First-principles data

We ran r²SCAN on AlB3N4 [P-43m] and found that its computed VBM–CBM gap is 4.16 eV.
We ran r²SCAN on strontium tungsten oxide (SrWO4) [I41/a] (with the lattice vectors of BaWO4) and found that its computed VBM–CBM gap is 5.01 eV.
When O12Pb3Sr4Zr [P-1] (+0.8% (010) biaxial strain) is calculated with vdW-DF2, the computed VBM–CBM gap is 1.34 eV.
We ran HSE on strontium dioxide (SrO2) [Cmcm] and found that its computed VBM–CBM gap is 4.45 eV.
When Cu2LaNi [R-3m] is calculated with HSE12s+SOC, the computed VBM–CBM gap is 0.00 eV.
We ran r²SCAN on ordered Ga0.75Al0.25Sb [Amm2] and found that its computed VBM–CBM gap is 0.56 eV.
We ran LDA+SOC on SeSnTe [P-3m1] and found that its computed VBM–CBM gap is 0.00 eV.
When NaScO2 [P63/mmc] is calculated with HSE, the computed VBM–CBM gap is 5.65 eV.
We ran TPSSh on Br2CoF2K2 [C2/m] and found that its computed VBM–CBM gap is 3.15 eV.
We ran HSE on normal spinel dimagnesium titanate [Fd-3m] and found that its computed VBM–CBM gap is 6.26 eV.
We ran DFT-LDA on K2O8PbSe2 [R-3m] and found that its computed VBM–CBM gap is 3.57 eV.
When CuGa2Mg6 [P-62m] is calculated with HSE, the computed VBM–CBM gap is 0.00 eV.
When GaTe [R-3m] is calculated with HSE06+D3(BJ), the computed VBM–CBM gap is 0.51 eV. As measured, GaTe (C2/m) has a band gap of 1.69 eV (298 K).
When Mo5NbZr2 [C2/m] is calculated with HSE, the computed VBM–CBM gap is 0.00 eV.
When ordered Cd0.75Zn0.25S [P-43m] is calculated with LAK, the computed VBM–CBM gap is 2.12 eV.
We ran HSEsol on CoTiW2 [Imm2] and found that its computed VBM–CBM gap is 0.00 eV.
When Cd3HgSTe3 [P3m1] is calculated with SOGGA11-X, the computed VBM–CBM gap is 2.10 eV.
We ran HSE on CrB-type vanadium monoboride [Cmcm] (uniaxial strain ε = -1.6% along [010]) and found that its computed VBM–CBM gap is 0.00 eV. Experiment gives unstrained VB (Cmcm) a band gap of 0 eV (metallic, no gap).
When LiRu3Si2 [P4/mmm] (with the lattice vectors of Ru3ZnSi2) is calculated with r²SCAN-L, the computed VBM–CBM gap is 0.00 eV.
When AlSiTe3 [C2/m] is calculated with evGW@r²SCAN, the computed VBM–CBM gap is 1.94 eV.
When Cd2MgS2Se [I-4m2] is calculated with r²SCAN+D3(BJ), the computed VBM–CBM gap is 1.93 eV.
We ran AM05 on LaNi2P2 [I4/mmm] and found that its computed VBM–CBM gap is 0.00 eV. As measured, it has a band gap of 0 eV (metallic, no gap).
We ran PBEsol0 on AgCuGa2S2Se2 [P1] (with the lattice vectors of CuAgIn2S2Se2) and found that its computed VBM–CBM gap is 1.78 eV.
We ran r²SCAN+D3(BJ) on BiSbSe2Te [P21/m] (at 3 GPa) and found that its computed VBM–CBM gap is 0.48 eV. In the lab, BiSbSe2Te (tetradymite solid solution, R-3m) at ambient pressure shows a band gap of 0.3 eV (77 K, scanning tunneling spectroscopy).
When Ag2HfHgSTe3 [Cm] is calculated with r²SCANh, the computed VBM–CBM gap is 0.96 eV.
We ran B1WC on Rb2SCl6 [Fm-3m] (+0.5% uniaxial strain along [111]) and found that its computed VBM–CBM gap is 3.04 eV.
We ran HSE06+D3(BJ) on S5Se5Ti4Zr [P3m1] (with the lattice vectors of Hf4ZrS5Se5) and found that its computed VBM–CBM gap is 0.38 eV.
We ran HSE on Ir2NiSi3Ti3 [P-62m] and found that its computed VBM–CBM gap is 0.00 eV.
When CoS4Sb [C2/m] (with the lattice vectors of CoAsS4) is calculated with HSEsol, the computed VBM–CBM gap is 0.87 eV.
When Al2Hf3Li [P4/mmm] is calculated with r²SCAN+SOC, the computed VBM–CBM gap is 0.00 eV.
We ran rSCAN on zinc-blende BeS [F-43m] (-1.5% biaxial strain in the (001) plane) and found that its computed VBM–CBM gap is 3.42 eV. When unstrained BeS (F-43m) is measured, the band gap is 5.5 eV.
We ran HSE06+D3(BJ) on SeTe5Zr3 [P3m1] (+1.6% (0001) biaxial strain) and found that its computed VBM–CBM gap is 0.00 eV.